Simulation summary

LDA run on CaNi4S8 (space group R-3m) (remark: not the ground state) finished: magnetic moment = 0.0 μB/atom
AM05 run on AgCuCl2 (space group P4/mmm) finished: theoretical band-gap energy = 0.4 eV
SevenNet-0 (machine-learned potential) run on Sr3ZnHF7 (space group Amm2) finished: mean atomic volume = 16 A^3/atom
PBEsol run on Hf2Ta3V2C7 (space group R3m), +1.2% biaxial strain in the (0001) plane finished: average DOS within approximately ±0.4 eV of the Fermi level = 0.345 states/eV per atom, strain energy per atom = 5.395 meV per atom, mean biaxial stress (tension positive) = 6.868 GPa
non-SCC DFTB (tight binding) run on α-cristobalite SiO2 (space group P43212), uniaxially strained by -2% along [110] finished: strain energy per atom = 1.025 meV per atom, uniaxial stress σ (positive in tension) = -1.200 GPa
PBE run on 2H-SiC (space group P63mc), (0001) in-plane biaxial strain of +1.5%, no out-of-plane cell relaxation finished: theoretical lowest direct bandgap = 3.764 eV [measured: unstrained SiC (3C, F-43m): smallest direct gap 6.0 eV (298 K)]
PBEsol run on rock-salt CaS, uniaxially strained by +2% along [001] (remark: doubtful: it includes the strain energy of another functional's geometry) finished: strain energy per atom = 7.743 meV per atom
LDA run on wüstite (FeO) finished: magnetic moment = 1.9 μB/atom
PBE run on Mg7Ti (space group P-6m2), ε_biax = +1.5% in the (0001) plane finished: mean atomic volume = 22 A^3/atom
LDA run on HfZr2Se6 (space group Immm) (remark: doubtful) finished: average DOS within approximately ±0.2 eV of the Fermi level = 0.406 states/eV per atom
LDA run on Al2PAs (space group Pmn21) finished: crystallographic density D_x = 3.118 g/cm³, average nearest-neighbor distance ⟨d_NN⟩ = 2.377 Å, lattice constant a = 3.922 Å, lattice parameter b = 7.846 Å, lattice constant c = 5.533 Å, average Al-site bond length (4 nearest neighbors) = 2.401 Å
PET-OMat-S (machine-learned potential) run on InAlP2 (space group P-4m2) finished: formation energy = -0.4 eV/atom
PBE+D3(BJ) run on GaAlO3 (space group R3m) finished: average electron effective mass = 0.30 m₀
r2SCAN run on TiO2 (space group P42/nmc) finished: theoretical band-gap energy = 2.9 eV [measured: TiO2 (TiO2(B)): band gap 3.0 eV (n-type)]
LDA run on NaYPd10 (space group P6/mmm) finished: average DOS within approximately ±0.4 eV of the Fermi level = 0.822 states/eV per atom
CHGNet 0.3.0 (machine-learned potential) run on BaAl2HfO6 (space group P4/mmm), pressure: 5 GPa finished: mean atomic volume = 10 A^3/atom
HSE06@PBE run on CuAu-ordered GaAlN2 (space group P-4m2) finished: theoretical band-gap energy = 3.9 eV
MACE-MPA-0+D3(BJ) (machine-learned potential) run on Ga4Te2SeS (space group P3m1) finished: formation energy = -0.5 eV/atom
SevenNet-l3i5 (machine-learned potential) run on Li4CuF5 (space group I4/mmm) (remark: without LO-TO splitting) finished: highest phonon wavenumber at q = 0 (without LO–TO splitting) = 476 cm-1
PET-OMat-S (machine-learned potential) run on Ni2AsI (space group R3m) finished: formation energy = 0.1 eV/atom
MACE-MPA-0 (machine-learned potential) run on HfSiO4 (space group Pmmm), pressure: 5 GPa finished: mean atomic volume = 10 A^3/atom [measured: HfSiO4 (I41/amd) at ambient pressure: volume 10.73 Å³/atom (diffraction)]
MACE-MPA-0 (machine-learned potential) run on IrBi2 (space group P21/c) finished: mean atomic volume = 26 A^3/atom
PBE run on Ga (space group Im-3m) (remark: doubtful: it includes the strain energy of another functional's geometry) finished: ΔE relative to Cmce = 44.06 meV per atom
PBE run on β′-AgZn finished: mean atomic volume = 16 A^3/atom [measured: volume 15.72 Å³/atom (diffraction)]
HSE06 run on YAl2N3 (space group Immm), on the lattice of YSc2N3 finished: theoretical band-gap energy = 2.2 eV
PET-OMat-S (machine-learned potential) run on β-NiAl, uniaxially strained by +2% along [110] finished: strain energy per atom = 2.891 meV per atom, uniaxial stress σ (positive in tension) = 3.857 GPa
SevenNet-0 (machine-learned potential) run on TaW2 (space group Fmmm), +0.75% biaxial strain in the (001) plane finished: lowest optical-branch frequency at the BZ center (negative for an imaginary mode) = 62.43 cm-1
mBJ run on MgGeO3 (space group R32), ε_biax = -0.8% in the (11-20) plane finished: average electron effective mass = 0.41 m₀
LDA run on zinc-blende CdS (space group F-43m), ε_biax = +1.5% in the (111) plane finished: average electron effective mass = 0.08 m₀ [measured: unstrained CdS (wurtzite, P63mc): electron mass 0.21 m_e (300 K)]
HSE06@PBE run on GeSiN2O (space group Cc) finished: theoretical lowest direct bandgap = 5.433 eV
PBE run on Sn2GeSiN4 (space group Pmc21) (remark: doubtful: it includes the strain energy of another functional's geometry) finished: formation energy = -0.1 eV/atom
PBE run on CaF2 (space group Fm-3m), -1% biaxial strain in the (001) plane finished: mean atomic volume = 14 A^3/atom [measured: unstrained CaF2 (Fm-3m): volume 13.59 Å³/atom (diffraction)]